Computed values

carobbiite (KF) was studied in revPBE+D3 (remark: without LO-TO splitting), where its highest-frequency Γ mode without LO–TO splitting equals 174 cm^-1. Measurements on KF (Fm-3m) find a highest zone-centre phonon of 185.8 cm⁻¹.
LiYF4 [I4_1/a] was studied in B3LYP (remark: without LO-TO splitting), where its highest-frequency Γ mode without LO–TO splitting equals 442 cm^-1. In the lab, it shows a highest zone-centre phonon of 447 cm⁻¹ (Raman).
CdSiP2 [I-42d] was studied in revTPSS (remark: without LO-TO splitting), where its highest-frequency Γ mode without LO–TO splitting equals 478 cm^-1.
Within vdW-DF3-opt2, chalcopyrite AgGaS2 [I-42d] (remark: without LO-TO splitting) is found to have a highest-frequency Γ mode without LO–TO splitting of 345 cm^-1. When it is measured, the highest zone-centre phonon is 368 cm⁻¹ (a transverse E mode).
Within r²SCAN+U, harmonic, Sc3CrO6 [R-3] (remark: without LO-TO splitting) is found to have a highest-frequency Γ mode without LO–TO splitting of 698 cm^-1.
Within revPBE, rutile-type RuO2 (remark: without LO-TO splitting) is found to have a highest-frequency Γ mode without LO–TO splitting of 661 cm^-1. Measurements on it find a highest zone-centre phonon of 715 cm⁻¹ (rutile, B2g, highest of Raman-active modes only, Raman scattering).
double perovskite Ba2MgWO6 was studied in PBE0 (remark: without LO-TO splitting), where its highest-frequency Γ mode without LO–TO splitting equals 833 cm^-1. When it is measured, the highest zone-centre phonon is 812 cm⁻¹ (powder, Raman).
monoclinic Ga2S3 was studied in optB86b-vdW (remark: without LO-TO splitting), where its highest-frequency Γ mode without LO–TO splitting equals 384 cm^-1. In experiments on it, the highest zone-centre phonon is 411 cm⁻¹ (powder, infrared spectroscopy).
1T-ZrS2 [P-3m1] was studied in r²SCAN+D3 (remark: without LO-TO splitting), where its highest-frequency Γ mode without LO–TO splitting equals 329 cm^-1. As measured, it has a highest zone-centre phonon of 335 cm⁻¹ (Raman at room temperature).
Within rev-vdW-DF2, rock-salt CrN [Fm-3m] (remark: without LO-TO splitting) is found to have a highest-frequency Γ mode without LO–TO splitting of 544 cm^-1. In experiments on CrN (Fm-3m), the highest zone-centre phonon is 403 cm⁻¹ (film, 300 K, far-infrared ellipsometry).
Within r²SCAN+D3, SbSeI [Pnma] (remark: without LO-TO splitting) is found to have a highest-frequency Γ mode without LO–TO splitting of 220 cm^-1. As measured, SbSeI (Pnma) has a highest zone-centre phonon of 207 cm⁻¹ (film, Raman).
Within r2SCAN meta-GGA, Nb2CAs MAX phase (remark: without LO-TO splitting) is found to have a highest-frequency Γ mode without LO–TO splitting of 597 cm^-1.
AlN [F-43m] was studied in PET-MAD, harmonic, on a structure that the potential relaxed and DFT didn't (remark: without LO-TO splitting), where its highest-frequency Γ mode without LO–TO splitting equals 661 cm^-1. Experimentally, AlN (F-43m) has a highest zone-centre phonon of 646 cm⁻¹ (film, infrared spectroscopic ellipsometry).
Within r²SCANh, cubic BaF2 [Fm-3m] (remark: without LO-TO splitting) is found to have a highest-frequency Γ mode without LO–TO splitting of 244 cm^-1. When it is measured, the highest zone-centre phonon is 240.9 cm⁻¹ (fluorite, single crystal, 300 K, Raman spectroscopy).
Nb3Br8 [R-3m] was studied in r2SCAN meta-GGA (remark: without LO-TO splitting), where its highest-frequency Γ mode without LO–TO splitting equals 303 cm^-1. Experiment gives Nb3Br8 (R-3m) a highest zone-centre phonon of 310 cm⁻¹ (300 K, polarized Raman scattering).
Within AM05, mohite (Cu2SnS3) (remark: without LO-TO splitting) is found to have a highest-frequency Γ mode without LO–TO splitting of 346 cm^-1.